Calculations on CoTeO4 in P21/c with DFT-HSE06 yield an E<sub>f</sub> of -1.2 eV per atom.
Calculations on monoclinic ZnMoO<sub>4</sub> with DFT-r2SCAN yield a ρ<sub>calc</sub> of 5.72 g/cc, an energy relative to the most stable decomposition products of -26 meV per atom and a cohesive energy (E<sub>coh</sub>) of 5.06 eV per atom. When ZnMoO4 (P-1) is measured, the density is 4.34 g/cm³.
Calculations on MnS in P6<sub>3</sub>/mmc, #194 with DFT-r2SCAN yield an atomic volume of 17 A^3/atom. Measurements on MnS (F-43m) find a volume of 21.95 Å³/atom (diffraction).
Calculations on Li<sub>4</sub>ZnN<sub>2</sub> in Immm, #71 with DFT-r2SCAN yield an atomic volume of 13 A^3/atom.
With r2SCAN+U, we obtain for FeO in I4/mmm, #139 an elastic shear modulus of 57 GPa and an elastic modulus of 152 GPa. As measured, FeO (cubic, Fm-3m) has a shear modulus of 46.8 GPa (single crystal, isotropic average, zero-pressure intercept of linear fit below 4.7 GPa, GHz ultrasonic interferometry).
Calculations on tetragonal CeCo9Ge4 in I4/mcm with DFT-r2SCAN yield a calculated band-gap energy of 0.0 eV.
Calculations on NaH<sub>5</sub>P<sub>2</sub>O<sub>6</sub> in Cc, #9 with DFT-r2SCAN yield a net spin moment of 0.0 Bohr magnetons per atom.
Calculations on Sr2Sn in Fm-3m with DFT-HSE06 yield a calculated lowest direct bandgap of 0.91 eV, a ρ<sub>calc</sub> of 3.79 g/cc and an energy relative to the most stable decomposition products of 19 meV per atom. Experimentally, Sr2Sn (NiSiTi type, Pnma) has a density of 4.29 g/cm³ (X-ray diffraction).
Calculations on Ca<sub>6</sub>VO<sub>8</sub> in Fm-3m, #225 with DFT-HSE06 (remark: the magnetic order is undecided) yield a net spin moment of 0.0 Bohr magnetons per atom.
Calculations on a (310) slab of SrIr<sub>4</sub>B<sub>4</sub> in P4<sub>2</sub>/n, #86 with DFT-r2SCAN yield a surface energy of 1.7 J/m².
With rev-vdW-DF2, we obtain for Ge2SeS in R3m a net spin moment of 0.0 Bohr magnetons per atom.
With DFT-r2SCAN, we obtain for a (011) slab of BaIn<sub>2</sub> in Imma, #74 a surface energy of 0.5 J/m².
Calculations on Sr3Ni4Zn4 in I-43m with DFT-r2SCAN yield an elastic shear modulus of 31 GPa and an elastic modulus of 80 GPa.
With PBEsol+DMFT at 600 K with a fixed double counting, we obtain for Fe3Al3Sn2 in P-1 a relative DMFT spectral weight of the magnetic ions at the poorer gap edge (taken as 0 for no gap or a gap set by a wide band) of 0.00 % and a DMFT lasting moment m averaged over the Fe sites of 0.75 μ_B.
Calculations on Cr3Si-type Mo<sub>3</sub>Pt with DFT-r2SCAN yield a net spin moment of 0.0 Bohr magnetons per atom.
Calculations on a (31-1) slab of Zn<sub>2</sub>Sn<sub>2</sub>SbP<sub>3</sub> in C2, #5 with r2SCAN+rVV10 (remark: may be polar) yield a surface energy of 0.9 J/m².
With DFT-r2SCAN, we obtain for a (211) slab of cubic perovskite KMgH<sub>3</sub> a surface energy of 0.5 J/m².
Calculations on CaP<sub>2</sub> in Pna2<sub>1</sub>, #33 with AFQMC on cohesion (against r2SCAN) yield a ΔE<sub>coh</sub> (AFQMC − DFT) of -0.08 eV per atom.
With DFT-r2SCAN, we obtain for NdSmMn<sub>4</sub>Ge<sub>4</sub> in P4/mmm, #123 an E<sub>f</sub> of -0.6 eV per atom.
Calculations on anti-CdI2-type Ta<sub>2</sub>C with DFT-r2SCAN yield an elastic shear modulus of 149 GPa and an elastic modulus of 377 GPa.
Calculations on Cd<sub>3</sub>ZnSe<sub>4</sub> in P-43m, #215 with r2SCAN+rVV10 yield an elastic shear modulus of 17 GPa and an elastic modulus of 46.8 GPa.
Calculations on K2NiF4-type K<sub>2</sub>CoF<sub>4</sub> with DFT-r2SCAN yield an atomic volume of 15 A^3/atom.
With DFT-r2SCAN, we obtain for orthorhombic CaMoO<sub>3</sub> a ρ<sub>calc</sub> of 5.16 g/cc, an energy relative to the most stable decomposition products of 35 meV per atom and a cohesive energy (E<sub>coh</sub>) of 5.86 eV per atom. Measurements on it find a density of 5.171 g/cm³ (perovskite type, X-ray cell volume).
Calculations on Mn<sub>5</sub>Os<sub>3</sub> in Cmmm, #65 with DFT-r2SCAN yield an E<sub>f</sub> of -0.1 eV per atom.
Calculations on Fe<sub>2</sub>VGa in Fm-3m, #225 with DFT-r2SCAN yield an E<sub>f</sub> of -0.2 eV per atom.
Calculations on CdPo in F-43m, #216 with r2SCAN+rVV10 yield a net spin moment of 0.0 Bohr magnetons per atom.
With r2SCAN+rVV10, we obtain for the (001) surface of TaNi2Te2 in Pnma (no spin) a work function Φ of 4.5 eV.
Calculations on Nb<sub>3</sub>Ni<sub>3</sub>C in Fd-3m, #227 with PBEsol+DMFT at 600 K with a fixed double counting, paramagnetic yield a PM-state E<sub>gap</sub> (DMFT) of 0.0 eV, an effective mass enhancement from dynamical mean-field theory of 1.26, a linear specific-heat coefficient γ (DMFT, per f.u.) of 27.3 mJ/(mol K²), a maximum root-mean-square z component of the instantaneous local moment in DMFT of 1.71 μ_B and a maximum persistent local magnetic moment along one axis in the paramagnetic state (DMFT) of 0.13 μ_B.
Calculations on a (130) slab of PaCl<sub>5</sub> in C2/c, #15 with r2SCAN+rVV10 yield a surface energy of 0.1 J/m².
Calculations on a (211) slab of Co<sub>2</sub>TiSi in Fm-3m, #225 with DFT-r2SCAN yield a surface energy of 2.8 J/m².
With DFT-r2SCAN, we obtain for Ta2Ni3Ga in P63/mmc a net spin moment of 0.4 Bohr magnetons per atom.
Calculations on Ba<sub>5</sub>Y<sub>3</sub>S<sub>8</sub> in R-3m, #166 with DFT-r2SCAN yield an atomic volume of 28 A^3/atom.